crystal & symmetry & case & functional & remark & result & experiment \\
\hline
WHfSi2 (tungsten hafnium silicide) & #11 & - & PET-OMat-S (machine-learned potential) & - & ΔE_f -0.38 eV per atom & - \\
ZrSe2 (zirconium selenide) & #166 & - & rVV10 & - & atomic volume 26.8 Å³ per atom & - \\
Fe2CoGe (iron cobalt germanide) & #123 & ε_biax = +1% in the (100) plane, all other strains zero & optB88-vdW & - & net magnetic moment μ 1.32 μ_B/atom & unstrained Fe2CoGe (F-43m): saturation moment per atom 1.35 μB (polycrystal, 5 K, SQUID magnetometry at 5 T) \\
Cs2Pd2PtSe4 (cesium palladium platinum selenide) & #69 & - & r2SCAN+D3(BJ) & - & atomic volume 28.4 Å³ per atom & - \\
Tl2SnMg2Te4 & C2/m & - & r²SCAN & - & cell length a 16.91 Å; cell parameter along the b axis 4.536 Å; lattice parameter c 8.457 Å; calculated density 5.893 g/cc; average nearest-neighbor distance ⟨d_NN⟩ 2.989 Å; angle between the a and c axes of the conventional cell 109.3 ° & - \\
LaGe2TaO8 & #119 & - & GGA-PBEsol & - & electron band mass 0.43 m_e & - \\
Ti2Sn2Te3SSe4 & P1 & +1.2% shear strain between [010] and [001] & SevenNet-l3i5 (machine-learned potential) & without LO-TO splitting & highest optical phonon frequency at Γ 394 cm^-1 & - \\
HgBe3S3Te & R3m & - & r²SCAN & - & atomic volume 19.2 Å³ per atom & - \\
Na6OSe2 & #164 & - & HSE & - & bulk modulus B 31 GPa & - \\
HfPdSi (hafnium palladium silicide) & #62 & - & DFT-LDA & - & computed band gap 0.00 eV & - \\
Ta4NbMo2 & Cmmm & - & r²SCAN & - & atomic volume 17.8 Å³ per atom & - \\
KNbO3 (potassium niobium oxide) & #148 & - & r²SCAN & - & cell length a 5.456 Å; lattice parameter c 17.69 Å; calculated density 3.932 g/cc; average nearest-neighbor distance ⟨d_NN⟩ 2.056 Å; average distance between Nb and its 6 nearest neighbours 2.009 Å & KNbO3 (distorted perovskite, Amm2): density 4.62 g/cm³ \\